Simulation summary

Formula & Symmetry & System & Functional & Remark & Result & experiment \\
\hline
orthorhombic NbRh & Pmma, orthorhombic & - & LDA & - & electronic DOS in a window of about ±0.4 eV centered on the Fermi energy 0.906 states/eV per atom & - \\
orthorhombic In$_5$P$_2$AsSb$_2$(100) slab & Imm2, orthorhombic & 8.7 Å slab & r2SCAN & - & surface formation energy 0.52 J/m² & - \\
rhombohedral Y$_5$N & R$\bar{3}$m, rhombohedral & O$_{N}$ defect, 1/4 substitution & r2SCAN & - & length of lattice vector a 3.539 Å; c-axis lattice parameter 44.58 Å; average bond length at the dopant site (6 nearest neighbors) 2.460 Å; atomic volume change ΔΩ/Ω$_0$ -0.313 % & - \\
monoclinic Hf$_3$Si$_3$N$_8$ & C2, monoclinic & V$_{N}^{0}$ defect (site 4 of 4), 28-atom simulation cell & WC & - & M$_{tot}$ per cell 0.998 Bohr magnetons; largest single-site spin moment (m$_{max}$) 0.386 Bohr magnetons & - \\
tetragonal Ag$_{12}$In$_2$Sn & I4/m, tetragonal & - & LDA & doubtful: it includes the strain energy of another functional's geometry & alloy formation enthalpy from the I4/m parent compounds Ag$_4$In and Ag$_4$Sn -1.645 meV atom⁻¹ & - \\
mu-Ta$_7$Ni$_6$ & - & - & r2SCAN & - & length of lattice vector a 4.897 Å; c-axis lattice parameter 26.76 Å; density 14.51 g/cc; average distance from each atom to its closest neighbor 2.555 Å; min. internuclear distance 2.402 Å & - \\
zircon-type scandium vanadate(110) slab & I4$_1$/amd, tetragonal & 9.6 Å slab & vdW-DF3-opt2 & - & theoretical band gap 2.63 eV & bulk ScVO4 (I41/amd): optical gap 3.49 eV (77 K, lowest band of the luminescence excitation spectrum) \\
tetragonal barium orthogermanate (Ba$_2$GeO$_4$) & I4/mmm, tetragonal & Na$_{Ba}$ defect, 1/10 substitution & PBEsol & - & M$_{tot}$ per cell 0.980 Bohr magnetons; largest single-site spin moment (m$_{max}$) 0.055 Bohr magnetons & - \\
monoclinic Sr$_3$Al$_2$P$_4$ & C2/c, monoclinic & Ge$_{P}$ defect (site 1 of 2), 1/16 substitution & PBEsol & - & M$_{tot}$ per cell 0.926 Bohr magnetons; largest single-site spin moment (m$_{max}$) 0.201 Bohr magnetons & - \\
Fe2PtPd & P2/m & Au substituting for Pt, 1 in 8 & HSE06 & doubtful: the cells may be in different spin or electronic states, so their differences needn't come from the stated change & electronic DOS in a window of about ±0.4 eV centered on the Fermi energy 0.295 states/eV per atom; spin polarization near the Fermi level -39.50 %; M$_{tot}$ per cell 59.16 Bohr magnetons; largest single-site spin moment (m$_{max}$) 3.631 Bohr magnetons & - \\
Hf3N4 & C2/m & (001) surface, 16.2 Å film & r2SCAN+rVV10 & - & theoretical band gap 1.35 eV & bulk Hf3N4 (I-43d): band gap 2.05 eV (soft X-ray absorption and emission spectroscopy) \\
orthorhombic PtAgCuAl$_3$ & Pmm2, orthorhombic & - & HISS & - & electronic DOS in a window of about ±0.4 eV centered on the Fermi energy 0.338 states/eV per atom & - \\
tetragonal Pd$_5$InSe & P4/mmm, tetragonal & - & HSE06 & - & electronic DOS in a window of about ±0.4 eV centered on the Fermi energy 0.317 states/eV per atom & - \\
tetragonal ordered In$_{0.75}$Ga$_{0.25}$P(100) slab & I$\bar{4}$2m, tetragonal & 11.5 Å slab & HSE06 & - & theoretical band gap 1.89 eV & In0.75Ga0.25P (P63mc): band gap 1.6 eV (nanostructure, 10 K, photoluminescence assigned to band-to-band emission) \\
hexagonal Hf$_3$IrAu$_2$Al$_3$(10$\bar{1}$0) slab & P$\bar{6}$2m, hexagonal & 5.8 Å slab & SG4 & - & electronic DOS in a window of about ±0.2 eV centered on the Fermi energy 0.787 states/eV per atom & - \\
orthorhombic GaAlNAs & Pmn2$_1$, orthorhombic & Sn$_{Al}$ defect, 1/8 substitution & mBEEF & - & electronic DOS in a window of about ±0.4 eV centered on the Fermi energy 0.118 states/eV per atom & - \\
Y2Pt6P & R-3m & (0001) surface, 11.3 Å film & HSE06 & doubtful: it includes the strain energy of another functional's geometry & surface formation energy 0.97 J/m² & - \\
cubic Sc$_2$PdAg(110) slab & Fm$\bar{3}$m, cubic & 9.4 Å slab & vdW-DF3-opt2 & - & electronic DOS in a window of about ±0.2 eV centered on the Fermi energy 0.929 states/eV per atom & - \\
ZrTa5Ru6 & P2/m & (001) surface, 20.4 Å film & rMS-RPBEl & - & vacuum work function 4.48 eV & - \\
B2 ScPt & - & - & TM & - & electronic DOS in a window of about ±0.2 eV centered on the Fermi energy 0.578 states/eV per atom; average v$_F$ 7.728 10⁵ m/s & - \\
4H-tin disulfide & P6$_3$mc, hexagonal & Mo$_{Sn}$ defect, 1/8 substitution & HSE06 & doubtful: it includes the strain energy of another functional's geometry & substitution energy 0.05 eV & - \\
trigonal Ru$_2$Co$_4$Cu & P3m1, trigonal & - & PBEsol & - & bulk modulus 244 GPa & - \\
rocksaline MgMoN$_2$ & - & Ga$_{Mo}$ defect, dopant: Ga, 25% & LDA & - & theoretical energy gap between occupied and unoccupied states 0.000 eV & - \\
tetragonal Ti$_3$Mo$_2$Pt & P4/mmm, tetragonal & V$_{Ti}^{0}$ defect (next to 4 Mo, 4 Pt and 6 Ti), 24-atom simulation cell & HSE06 & - & electronic DOS in a window of about ±0.4 eV centered on the Fermi energy 0.820 states/eV per atom & - \\